First-principles data

1. Al7P3As2Sb2 (R3m), ε_biax = -4.5% in the (0001) plane, all other strains zero: r2SCAN ⟨dNN⟩ 2.376 Å, shortest P–neighbor distance in the first coordination shell 2.324 Å, distance from phosphorus to the furthest atom in its first coordination sphere 2.354 Å
2. TaNbMo2S8 (Imm2): PBE+D3(BJ) distance from tantalum to the furthest atom in its first coordination sphere 2.450 Å
3. WMoO6 (P21/m), at 4 GPa: PBE V/N 13.9 Å³/atom
4. Ti2SrBaO6 (Pm), (100) plane strained biaxially by +0.8%: PBE direction-averaged hole mass mh (harmonic mean) 1.203 m_e
5. Pd (Fm-3m), -2% biaxial strain in the (001) plane: r2SCAN calculated density 11.95 g cm⁻³, ⟨dNN⟩ 2.708 Å, shortest Pd–neighbor distance in the first coordination shell 2.708 Å, distance from palladium to the furthest atom in its first coordination sphere 2.781 Å, strain perpendicular to the (001) plane 3.200 %; vs observed: unstrained Pd (Fm-3m): density 12.02 g/cm³ (at STP)
6. ThCr2Si2-type Rh2BaAs2: PET-OMat-S (machine-learned potential) V/N 21.9 Å³/atom
7. SnZrS4 (P-4m2), 4 GPa: PET-OMat-S (machine-learned potential) V/N 20.9 Å³/atom
8. HgLi5 (P-6m2): PET-OMAD-S (machine-learned potential) elastic constant C44 6.67 GPa, Hill-averaged Poisson ratio 0.363, polycrystalline P-wave velocity 2.824 km/s, isotropic aggregate VS 1.308 km/s, Debye temperature from elastic constants 160.9 K
9. Cu2AuAl (F-43m): PBE electronic DOS in a window of about ±0.2 eV centered on the Fermi energy 0.270 states/eV per atom, mean Fermi velocity ⟨vF⟩ 12.10 10⁵ m/s
10. FeCoPdNi (Pmmm): PBE net magnetization 1.38 Bohr magnetons per atom; vs observed: Fe0.25Co0.25Ni0.25Pd0.25 (alloy, Fm-3m): saturation moment per atom 1.458 μB (50 K, isothermal magnetization curve)
11. Fe2CoPd (P4/mmm), +4.5% shear strain between [100] and [001]: r2SCAN calculated VBM–CBM gap 0.00 eV
12. Al4PNS3 (P-6m2): r2SCAN formation energy per atom -0.47 eV/atom